Simulation summary

crystal & space group & system & theory & remark & result & expt. \\
\hline
HfZrSe10 & Amm2 & -1.2% biaxial strain in the (001) plane & r²SCAN+rVV10 & - & energy relative to the unstrained cell 3.091 meV/atom; mean in-plane stress, positive in tension -1.613 GPa & - \\
C5H3BrN2O2 & P1 & at 4 GPa & DSH & - & calculated band gap 4.23 eV & - \\
AuS2Cl & C2221 & - & TASK & - & hole mass (harmonic mean over directions) 1.471 m_e & - \\
Pb3CdS2Se2 & R3m & -1.5% biaxial strain in the (11-20) plane & vdW-DF-cx & - & volume 25.8 Å³ per atom & - \\
Ga2ZnGeN4 & I-42m & - & PET-OMat-S (machine-learned potential) & - & volume 11.7 Å³ per atom & - \\
Sn3Ni2Au & P63/mmc & - & GGA-PBEsol & - & density of states within about 0.4 eV of the Fermi level 0.441 states/eV per atom & - \\
Fe4CoNi15 & P4/mmm & - & SevenNet-l3i5 (machine-learned potential) & - & shear modulus (Hill average) 84.30 GPa; Young's modulus (Hill average) 221.3 GPa; elastic constant C11 264.6 GPa; elastic constant C12 163.6 GPa; elastic constant C13 163.4 GPa; elastic constant C33 259.9 GPa & - \\
TiNi3 & P21/m & - & MEAM (force field) & without LO-TO splitting & highest zone-center phonon 329 cm⁻¹ & - \\
AlCsS2 & C2/c & uniaxial [010] strain of -1.5% & r²SCAN & - & volume 31.0 Å³ per atom & - \\
C16H11BrO & P1 & - & LDA & doubtful & electron effective mass 6.63 electron masses & - \\
ScLa5Sb6 & C2/m & - & PET-MAD-S 1.6 (machine-learned potential) & - & lowest optical phonon at the zone centre (negative if imaginary) 60.12 cm⁻¹ & - \\
Bi4CdPd3Sr2 & P-4m2 & - & GGA-PBEsol & - & volume 25.9 Å³ per atom & - \\
ZnSnPb2Te4 & Pm & - & r²SCANh & - & calculated smallest direct gap 1.734 eV; median energy of the optical transitions 3.860 eV & - \\
Cu2Rh5Mn & I4/mmm & under biaxial strain of +1.6% in the (100) plane & GGA-PBEsol & - & magnetic moment 0.23 μB per atom & - \\
LiCdInSe3 & Cm & +2% biaxial strain in the (010) plane & HSEsol & - & calculated band gap 1.79 eV & - \\
GaCl3 & P-1 & 8 GPa & SevenNet-l3i5+D3(BJ) (machine-learned potential) & - & volume 19.7 Å³ per atom & GaCl3 (C2/m) at ambient pressure: volume = 29.31 Å³/atom (diffraction) \\